Calculated properties

K2MgH4Cr2O10 (P-1), Se substituting for O (site 2 of 5), 1 in 20
functional: r2SCAN+rVV10
calculated maximum bandgap in the neighbourhood of the Fermi energy: 1.917 eV
calculated energy gap between occupied and unoccupied states: 1.917 eV

CuRbC2 (P42/mmc), neutral Rb interstitial, 32-atom supercell
functional: DFT-HSE06
calculated maximum bandgap in the neighbourhood of the Fermi energy: 3.005 eV
calculated energy gap between occupied and unoccupied states: 0.000 eV

HfSn3S4Se4 (P3m1)
functional: DD-PBE0
calculated maximum bandgap in the neighbourhood of the Fermi energy: 1.256 eV
calculated energy gap between occupied and unoccupied states: 1.256 eV

MgSnN2 (I-42d)
functional: DFT-HSE06
calculated maximum bandgap in the neighbourhood of the Fermi energy: 2.193 eV
calculated energy gap between occupied and unoccupied states: 2.193 eV
experiment: MgSnN2 (alloy, Fm-3m): band gap 2.3 eV

Ga4SrBaO8 (P-31m), neutral Cu in an interstitial position, 42-atom supercell
functional: PBEsol+D3
calculated maximum bandgap in the neighbourhood of the Fermi energy: 1.755 eV
calculated energy gap between occupied and unoccupied states: 0.000 eV

GaScY6N8 (P2/m)
functional: DFT-HSE06
calculated maximum bandgap in the neighbourhood of the Fermi energy: 1.304 eV
calculated energy gap between occupied and unoccupied states: 1.304 eV

PtSn4S10 (P-3m1), neutral S monovacancy (site 2 of 5), 45-atom supercell
functional: HISS
calculated maximum bandgap in the neighbourhood of the Fermi energy: 1.698 eV
calculated energy gap between occupied and unoccupied states: 1.698 eV

W4STe7 (Pm), Se substituting for Te (site 6 of 7), 1 in 14
functional: HSE12
calculated maximum bandgap in the neighbourhood of the Fermi energy: 1.090 eV
calculated energy gap between occupied and unoccupied states: 1.090 eV